{"compound": "SrTiO3", "space_group": "R-3c", "experiment": "SrTiO3 (Pm-3m): formation enthalpy = -398.9 kcal/mol", "method": "RPA@r2SCAN", "enthalpy of formation [eV per atom]": -3.4}
{"compound": "monoclinic Ga₄NP₂As", "space_group": "No. 6", "method": "DFT-PBEsol", "remark": "without LO-TO splitting", "top zone-centre optical mode [cm⁻¹]": 550}
{"compound": "cubic Ga₇Au", "space_group": "No. 225", "method": "DFT-r2SCAN", "N(E) within ~0.2 eV of EF [states/eV per atom]": 0.314}
{"compound": "BaAgO4", "space_group": "P-1", "method": "DFT (LDA)", "enthalpy of formation [eV per atom]": -1.3}
{"compound": "tetragonal Al₂SiSe", "space_group": "No. 122", "method": "B3LYP", "calculated energy gap [eV]": 2.4}
{"compound": "trigonal Cu₂Ag₂Sr₃P₄", "space_group": "No. 164", "method": "DFT-HSE06", "enthalpy of formation [eV per atom]": -0.6}
{"compound": "LaCu2Ag3", "space_group": "P6/mmm", "system": "on the lattice of LaPt2Ag3", "method": "DFT-PBEsol", "N(E) within ~0.2 eV of EF [states/eV per atom]": 0.534, "Drude ħω_p (rms average over x, y and z) [eV]": 4.684, "in-plane Drude plasma frequency [eV]": 3.485, "c-axis unscreened plasma energy [eV]": 6.444, "product of resistivity and electron mean free path, averaged over directions [10⁻¹⁶ Ω m²]": 14.56, "basal-plane ρλ [10⁻¹⁶ Ω m²]": 23.56}
{"compound": "orthorhombic ZnGeP₂", "space_group": "No. 33", "experiment": "ZnGeP2 (I-42d): volume = 20.05 Å³/atom (diffraction)", "method": "MACE-MPA-0 (machine-learned potential)", "mean atomic volume [Å³ per atom]": 21}
{"compound": "orthorhombic NbAsS", "space_group": "No. 71", "method": "DFT-PBEsol", "maximum distance from S to its first-shell neighbors [angstrom]": 2.640}
{"compound": "tetragonal CuAgPS₄", "space_group": "No. 82", "system": "under biaxial strain of -3% in the (001) plane", "method": "DFT-HSE06", "N(E) within ~0.2 eV of EF [states/eV per atom]": 0.594, "strain-induced change in total energy [meV/atom]": 4.999, "direction-averaged in-plane stress σip (positive for tension) [GPa]": -1.133}
{"compound": "rhombohedral Al₄CdP₄Te", "space_group": "No. 160", "system": "-2% strain applied along the [112̄0] axis", "method": "DFT-HSE06", "calculated smallest direct gap [eV]": 1.546}
{"compound": "cubic Si₄C₃Ge", "space_group": "No. 215", "system": "under biaxial strain of +1.5% in the (001) plane", "method": "DFT-PBEsol", "strain-induced change in total energy [meV/atom]": 5.025, "direction-averaged in-plane stress σip (positive for tension) [GPa]": 4.239}